Calculated properties

compound, symmetry, case, method, remark, atomic volume [A^3/atom], expt.
LaO8V2Y, No. 119, P = 12 GPa, r2SCAN+SOC, -, 13.2, -
MoRhTa6, No. 65, -, r2SCAN-L, -, 17.2, -
ordered Ga0.375Al0.625, No. 65, -, r2SCAN meta-GGA, -, 16.4, -
AuSn2, I4/mcm, -, HSE06 hybrid DFT, doubtful: it relaxed to a cell whose proportions differ from the given one's by over 8%, 23.7, AuSn2 (Pbca): volume 23.72 Å³/atom (diffraction)
AlAs2Ga2InSb2, No. 38, -, r2SCAN-L, -, 27.3, -
Ga3NP2, No. 21, -, PET-OMAD-S+D3(BJ) (machine-learned potential), -, 16.4, -
As2AuCs4Cu, No. 12, -, PET-MAD-S 1.6 (machine-learned potential), -, 36.0, -
BZr, No. 63, -, BEEF-vdW, -, 13.5, -